Within PET-OMAD-S (machine-learned potential), CuAl3 (Pm-3n) (remark: without LO-TO splitting) is found to have a top zone-centre optical mode of 513 1/cm.
AlAsO4 (F-43m) was studied in PET-OMAD-S (machine-learned potential) (remark: without LO-TO splitting), where its top zone-centre optical mode equals 1082 1/cm.
LaPdSi (I41md) (under uniaxial strain of +2.25% in the [110] direction) was studied in GGA-PBEsol (remark: without LO-TO splitting), where its top zone-centre optical mode equals 321 1/cm.
Cd4S3Te (Cm) (under uniaxial strain of -0.5% in the [100] direction) was studied in GGA-PBEsol (remark: without LO-TO splitting), where its top zone-centre optical mode equals 279 1/cm.
Mn2As (P4/nmm) was studied in PET-OMat-S (machine-learned potential) (remark: without LO-TO splitting), where its top zone-centre optical mode equals 308 1/cm.
When unstrained NiMoO4 (P2/c) is measured, the highest zone-centre phonon is 852 cm⁻¹ (polycrystal, 295 K, Raman spectroscopy). wolframite-type NiMoO4 (P2/c) (+2.4% uniaxial strain along [100]) was studied in HSEsol (remark: not the ground state; without LO-TO splitting), where its top zone-centre optical mode equals 898 1/cm.
CdSnPAs (I212121) (+2% biaxial strain in the (100) plane, other dimensions held) was studied in r2SCAN meta-GGA (remark: without LO-TO splitting), where its top zone-centre optical mode equals 306 1/cm.
HfTiMoCo (P4mm) (fixed HfTiMoPt cell) was studied in r2SCAN meta-GGA (remark: without LO-TO splitting), where its top zone-centre optical mode equals 257 1/cm.
Within GGA-PBEsol, SrAgBi (I41md) (P = 2 GPa) (remark: without LO-TO splitting) is found to have a top zone-centre optical mode of 168 1/cm.
AlBAs2 (R3m) (-3% uniaxial strain along [1-100]) was studied in GGA-PBEsol (remark: doubtful: the smearing may have much effect on the result; without LO-TO splitting), where its top zone-centre optical mode equals 631 1/cm.
CrIrSe (Cmcm) was studied in HSE06+D3(BJ) (remark: without LO-TO splitting), where its top zone-centre optical mode equals 381 1/cm.
Within r2SCAN meta-GGA, AlB2P2As (Imm2) (P = 5 GPa) (remark: without LO-TO splitting) is found to have a top zone-centre optical mode of 738 1/cm.
Within CHGNet 0.3.0 (machine-learned potential), CuSnF6 (P-1) (-3% uniaxial strain along [010]) (remark: without LO-TO splitting) is found to have a top zone-centre optical mode of 504 1/cm.
Within GGA-PBEsol, Fe3PdP (Pm-3m) (remark: without LO-TO splitting) is found to have a top zone-centre optical mode of 588 1/cm.
Cs3Ag2Br (P4/mmm) was studied in r2SCAN meta-GGA (remark: without LO-TO splitting), where its top zone-centre optical mode equals 81 1/cm.
Within GGA-PBEsol, NaIn3P2Te2 (P-4m2) (-1% biaxial strain in the (001) plane) (remark: without LO-TO splitting) is found to have a top zone-centre optical mode of 310 1/cm.
Within HISS, RhPdZnAl (P4mm) (at 6 GPa) (remark: without LO-TO splitting) is found to have a top zone-centre optical mode of 358 1/cm.
InGaN2 (R-3m) was studied in PET-OMat-S (machine-learned potential) (remark: without LO-TO splitting), where its top zone-centre optical mode equals 530 1/cm.
Within GGA-PBEsol, Cd3Hg2Te5 (I-4m2) (remark: without LO-TO splitting) is found to have a top zone-centre optical mode of 155 1/cm.
Experiment gives unstrained KNbO3 (orthorhombic perovskite, Amm2) a highest zone-centre phonon of 601 cm⁻¹ (ceramic, Raman). tetragonal KNbO3 (under uniaxial strain of -1% in the [001] direction) was studied in HSE06 hybrid DFT (remark: without LO-TO splitting), where its top zone-centre optical mode equals 641 1/cm.
wurtz-stannite Ag2CdSiS4 (+0.8% (010) biaxial strain) was studied in GGA-PBEsol (remark: without LO-TO splitting), where its top zone-centre optical mode equals 510 1/cm.
Within GGA-PBEsol, Ba2MgCd3Ge4 (C222) (+1% (001) biaxial strain) (remark: without LO-TO splitting) is found to have a top zone-centre optical mode of 233 1/cm.
Within GGA-PBEsol, Ti5VC6 (P-3m1) (remark: without LO-TO splitting) is found to have a top zone-centre optical mode of 741 1/cm.
Within r2SCAN meta-GGA, Mg2HgZn2Se5 (I-4m2) (at 1 GPa) (remark: without LO-TO splitting) is found to have a top zone-centre optical mode of 341 1/cm.